Fe2Ni (I4/mmm), started as I4/mmm; GGA-PBE; volume 11.5 Å3/atom
Sn3Ba2 (Immm), ε_biax = +0.8% in the (010) plane; PET-OMat-S (machine-learned potential); volume 37.3 Å3/atom
Li12Ga4SO11 (Amm2); GGA-PBEsol; volume 10.7 Å3/atom
InAlSe3 (R32); MACE-MPA-0+D3(BJ) (machine-learned potential); volume 22.8 Å3/atom
GaAl2In2Y3N8 (Cm), uniaxial strain ε = +2.4% along [100]; GGA-PBEsol; volume 12.1 Å3/atom
WSeTe (P63mc); PBE+D3(BJ); volume 21.8 Å3/atom
InBN2 (R3m); SevenNet-l3i5 (machine-learned potential); volume 10.8 Å3/atom
rhombohedral FeBiO3; PET-OMat-S (machine-learned potential); volume 12.9 Å3/atom [experiment: volume 12.46 Å³/atom (298 K, diffraction)]
In2ZnCoLi4 (R3m), ε_biax = +1.6% in the (10-10) plane; CHGNet 0.3.0 (machine-learned potential); volume 15.9 Å3/atom
In4P3As (Amm2); MACE-MPA-0 (machine-learned potential); volume 27.4 Å3/atom
K3NaCr2O8 (P-3m1); SevenNet-l3i5 (machine-learned potential); volume 16.8 Å3/atom [experiment: volume 15.96 Å³/atom (diffraction)]
Ga2S2Te (I41md), under 4 GPa pressure; GGA-PBEsol; volume 22.7 Å3/atom
Al2NP (P3m1); LDA; volume 14.6 Å3/atom
TaSb2VO10 (Amm2); CHGNet 0.3.0 (machine-learned potential); volume 16.6 Å3/atom
CoCdO2 (Pmmm); vdW-DF-C09; volume 11.3 Å3/atom
cotunnite HfO2, under 3 GPa pressure; GGA-PBE; volume 9.9 Å3/atom [experiment: HfO2 (P21/c) at ambient pressure: volume 11.53 Å³/atom (diffraction)]
TaSiAs (P4/nmm); GGA-PBE; volume 16.3 Å3/atom [experiment: volume 16.03 Å³/atom (diffraction)]
GaNi3Li2 (R-3m), ε_biax = +1% in the (10-10) plane; GGA-PBEsol; volume 12.8 Å3/atom
Nb3HfSi3Ge (Pm), uniaxial strain ε = -0.5% along [010]; PET-MAD-S 1.6 (machine-learned potential); volume 15.9 Å3/atom
hexagonal BN, uniaxial strain ε = -0.75% along [0001]; rev-vdW-DF2; volume 8.9 Å3/atom [experiment: unstrained BN (P63/mmc): volume 9.04 Å³/atom (diffraction)]
NiCu2Al (F-43m); rVV10; volume 12.2 Å3/atom
Sc2YN3 (I4/mmm); GGA-PBEsol; volume 12.3 Å3/atom
SbNbO4 (P-6m2); PBE+D3(BJ); volume 13.0 Å3/atom [experiment: SbNbO4 (Pna21): volume 13.47 Å³/atom (diffraction)]
NiHgF3 (Pm-3m); AM05+U; volume 12.8 Å3/atom